According to r²SCAN+rVV10, ilmenite-type magnesium metagermanate has an energy above competing phases of 0 meV/atom.
According to r²SCAN with independent particles and HSE06's gap, where absorption reaches 1 per μm, AgMgInSe3 [Cm] (remark: by direct transitions alone, 0.19 eV above the indirect gap) has a photon energy at which absorption reaches 1 per μm of 1.40 eV.
At the r²SCAN with independent particles and HSE06's gap, where absorption reaches 1 per μm level, orthorhombic LaScO3 [Pnma] shows a photon energy at which absorption reaches 1 per μm of 6.05 eV.
According to a learned potential, harmonic, on a structure that the potential relaxed and DFT didn't, wolframite-type manganese molybdate has a lowest optical phonon at Γ (negative if imaginary) by a learned potential of 100 cm⁻¹, a highest phonon at Γ without the LO shift by a learned potential of 853 cm⁻¹, a lowest phonon among the waves that double the cell (negative if imaginary) by a learned potential of 33 cm⁻¹, a most imaginary phonon (negative, or 0 if there is none) by a learned potential of 0 cm⁻¹, a top of the phonon spectrum by a learned potential of 886 cm⁻¹ and a mean phonon frequency by a learned potential of 377 cm⁻¹. Measurements on MnMoO4 (C2/m) find a highest zone-centre phonon of 944 cm⁻¹ (powder, Raman spectroscopy).